Computed values

r2SCAN predicts that Au₅Rb₄ (R3̄m, rhombohedral) has a formation energy of -0.31 eV/atom. r2SCAN+rVV10 predicts that double perovskite CuO₆Sr₂W has a formation energy of -2.57 eV/atom. r2SCAN gives BrLaO₄Se (C2/m, monoclinic) a formation energy of -1.85 eV/atom. r2SCAN predicts that IrK₂LaO₆ (Fm3̄m, cubic) has a formation energy of -1.83 eV/atom. PBE gives AlNbNi (Cmcm, orthorhombic) a formation energy of -0.46 eV/atom. PBE gives F₆RbTa (Fm3̄m, cubic) a formation energy of -3.29 eV/atom. PBE gives C₂NbV (R3̄m, rhombohedral) a formation energy of -0.45 eV/atom. PBE gives B₄Co₂Ta₂W (C2/m, monoclinic) a formation energy of -0.57 eV/atom. PBE predicts that LaCdTl (P63mc) has a formation energy of -0.41 eV/atom. r2SCAN gives Li₃S₄V (I4̄2m, tetragonal) a formation energy of -1.24 eV/atom. r2SCAN+U predicts that Cs₂F₆LiNi (C2/m, monoclinic) has a formation energy of -2.68 eV/atom. r2SCAN predicts that NTi₂ (P3̄m1, trigonal) has a formation energy of -1.43 eV/atom. Experimentally, NTi2 (P42/mnm) has a formation enthalpy of -397.4 kJ/mol (handbook value quoted as experimental).